NbVAl (#74) | LDA (remark: doubtful: it includes the strain energy of another functional's geometry) | formation energy per atom -0.16 eV atom⁻¹
hawleyite (cadmium monosulfide) | r²SCAN | formation energy per atom -0.83 eV atom⁻¹; vs measured: formation enthalpy = -147.6 kJ/mol (powder, 298 K, oxide melt drop solution calorimetry)
LiHfIrPb (F-43m) | r²SCAN | formation energy per atom -0.57 eV atom⁻¹
La2Cu2In (Immm) | HSE | formation energy per atom -0.38 eV atom⁻¹
SrAg₄In (#216) | r²SCAN | formation energy per atom -0.22 eV atom⁻¹
NbInPb (#63) | PET-OMAD-S (machine-learned potential) | formation energy per atom 0.22 eV atom⁻¹
CsTe (Pbam) | PET-OMAD-S (machine-learned potential) | formation energy per atom -0.87 eV atom⁻¹
MgAu₂SiSe₄ (#31) | SOGGA11 (remark: doubtful: it includes the strain energy of another functional's geometry) | formation energy per atom -0.34 eV atom⁻¹
ZrVSe₂Te₂ (#156) | rVV10 | formation energy per atom -0.73 eV atom⁻¹
Hf3RuN4 (Cmmm) | LDA (remark: doubtful: it relaxed to a cell whose proportions differ from the given one's by over 8%) | formation energy per atom -1.56 eV atom⁻¹
PbZn₂SeTe₂ (#8) | GGA-PBEsol | formation energy per atom -0.34 eV atom⁻¹
ZrSnO₄ (#19) | r²SCAN | formation energy per atom -2.72 eV atom⁻¹